Formula; Symmetry; System; Method; Volume [Å³/atom]; expt.
tetragonal LuOI; P4/nmm; -; MACE-MPA-0+D3(BJ) (machine-learned potential); 21.9; volume 22.80 Å³/atom (293 K, diffraction)
monoclinic K2Hg3Ge2Te8; C2; -; PET-OMat-S (machine-learned potential); 38.9; -
orthorhombic Hf2GeSiO8; Cmm2; -; GGA-PBE; 10.7; -
hexagonal Ag3Li3Ga2; P-6m2; -; GGA-PBE; 16.4; -
rhombohedral Ru4GeSi3; R3; -; PET-OMat-S (machine-learned potential); 13.6; -
cubic Ag; Fm-3m; -; r2SCAN meta-GGA; 17.3; volume 17.05 Å³/atom (293 K, diffraction)
trigonal B3As2Sb; P3m1; -; GGA-PBEsol; 15.1; -
orthorhombic tridymite (SiO2); C2221; +4.5% uniaxial strain along [010]; r2SCAN+D3(BJ); 14.8; unstrained SiO2 (C2221): volume 15.08 Å³/atom (diffraction)
antifluorite Mg2Pb; -; -0.75% biaxial strain in the (001) plane; PET-OMat-S (machine-learned potential); 27.2; unstrained Mg2Pb (Fm-3m): volume 26.38 Å³/atom (293 K, diffraction)
tetragonal CoAl3; P4/mmm; +1.6% biaxial strain in the (001) plane; r2SCAN+rVV10; 13.9; -
monoclinic Ge6TeS2Se3; Cm; -; PET-OMAD-S (machine-learned potential); 23.3; -
Hf2W2AlC3; P-3m1; +1.5% biaxial strain in the (0001) plane; GGA-PBE; 13.6; -
Li2AlPTe; P4/mmm; -; PET-OMat-S (machine-learned potential); 19.7; -
trigonal YGaN2; P3m1; -; SCAN; 14.8; -
Ga2AlInAsBi3; Cm; -1% uniaxial strain along [010]; PET-OMat-S (machine-learned potential); 32.4; -
3R-WS2; R3m; +2% uniaxial strain along [0001]; GFN1-xTB (tight binding); 17.3; unstrained WS2 (R3m): volume 17.74 Å³/atom (diffraction)